DFT results

Pb2HfZrS6 (Pmm2)
functional: PBE
crystal density: 5.526 g/cm3
mean nearest-neighbour (NN) spacing: 2.524 Å
lattice constant a: 4.930 Å
lattice constant b: 9.865 Å
length of lattice vector c: 5.415 Å
Zr-site bond length averaged over the 5 nearest neighbours: 2.507 Å

NbW (Cmmm), +1.5% uniaxial strain along [010]
functional: optB88-vdW
lowest optical phonon frequency at Γ (imaginary shown as negative): 166.8 cm⁻¹

γ′-Co3Ta, under biaxial strain of -3% in the (111) plane
functional: PBEsol
theoretical band gap: 0.00 eV

trigonal ordered GaP0.5As0.5 (P3m1, no. 156), under biaxial strain of -1% in the (10-10) plane
functional: GFN1-xTB (tight binding)
lowest optical phonon frequency at Γ (imaginary shown as negative): 56.98 cm⁻¹

monoclinic In2GeSiO7 (Cm, no. 8), under biaxial strain of -1% in the (010) plane
functional: PBEsol
maximum first-shell bond length around oxygen: 1.763 Å
out-of-plane strain normal to (010): 1.169 %

monoclinic TiZr2N3 (C2/m, no. 12)
functional: PET-MAD-S 1.6 (machine-learned potential)
E_form: -1.94 eV/atom

Re2TaS5Se, 2D sheet, +2.4% in-plane uniaxial strain perpendicular to the shortest lattice vector
functional: PBE
remark: doubtful: the average over energy may be far from the value at the Fermi level itself, and can even change the other way
near-Fermi-level density of states (DOS, window half-width ≈ 0.2 eV): 0.382 states/eV per atom

Pr2NiTiO6 (Fm-3m)
functional: r2SCAN
density of states at the Fermi energy: 2.043 states/eV per atom
spin polarization P close to the Fermi level: 100 %
maximum atom-resolved spin moment: 2.032 μ_B

B2 AlNi (Pm-3m, no. 221)
functional: r2SCAN
C44: 135.3 GPa
Poisson's ratio νH in the Hill approximation: 0.294
longitudinal sound velocity vl (polycrystalline): 6.884 km/s
vt (polycrystal): 3.716 km/s
θD from the mean sound velocity: 543.7 K
experiment: C44 112 GPa (B2, single crystal, 298 K), Poisson's ratio 0.307

trigonal Co8MoNb2Ta (P3m1, no. 156)
functional: PBE
E_form: -0.14 eV/atom

monoclinic ordered K0.25Na0.75NiF3 (Pm, no. 6)
functional: PBE+U
E_form: -2.62 eV/atom

orthorhombic Al2ScYN4 (Cmmm, no. 65), at 16 GPa
functional: PBE
lattice constant a: 6.181 Å
lattice constant b: 8.727 Å
length of lattice vector c: 3.086 Å
crystal density: 4.864 g/cm3
mean nearest-neighbour (NN) spacing: 2.157 Å
shortest center-to-vertex distance in the Al coordination polyhedron: 2.183 Å

Na2NiO2 (Immm), +2% uniaxial strain along [100]
functional: PET-MAD-S 1.6 (machine-learned potential)
lowest optical phonon frequency at Γ (imaginary shown as negative): 147.1 cm⁻¹

cubic ordered Cd0.5Zn0.5Al2O4 (F-43m, no. 216)
functional: MACE-MPA-0+D3(BJ) (machine-learned potential)
bulk modulus B: 188 GPa

hexagonal InP (P63/mmc, no. 194)
functional: HSE06
theoretical band gap: 0.00 eV
experiment: InP (zincblende, F-43m): band gap 1.42 eV

Zn5S4Se (I-4m2)
functional: HSE06
theoretical minimum direct band gap: 3.162 eV